Calculated properties

## wolframite-type NiWO<sub>4</sub>, under biaxial strain of +0.75% in the (010) plane
LDA+U results
remark: not the ground state
highest spin moment of any atom: 1.776 μ_B
expt.: NiWO4 (P2/c): ordered moment 2.25 μB (for Ni, by neutron diffraction, on a single crystal)

## CuSnSb in P3m1
SevenNet-l3i5 (machine-learned potential) results
remark: doubtful: it relaxed to a cell whose proportions differ from the given one's by over 8%
heat of formation: 0.07 eV atom⁻¹

## AgBiF<sub>4</sub> in I4<sub>1</sub>/amd
vdW-DF results
V/N: 16.7 Å3/atom

## L10 PtMn, under biaxial strain of +2.25% in the (110) plane
LDA (VWN) results
computed electronic band gap: 0.00 eV
expt.: unstrained PtMn (P4/mmm): band gap 0 eV (metallic, no gap)

## CsRbSn<sub>2</sub>O<sub>3</sub> in R-3m, at 1.5 gigapascals
DFT-r2SCAN results
remark: doubtful
low-frequency dielectric constant: 8.6

## MgCuAgSiSe<sub>4</sub> in I-4
PET-OMat-S (machine-learned potential) results
heat of formation: -0.51 eV atom⁻¹

## CaPt<sub>2</sub>BP in I4mm
DFT-r2SCAN results
heat of formation: -0.70 eV atom⁻¹

## Zn<sub>2</sub>HfO<sub>4</sub> in Imma
DFT-PBEsol results
remark: without LO-TO splitting
highest Γ-point phonon frequency: 665 cm^-1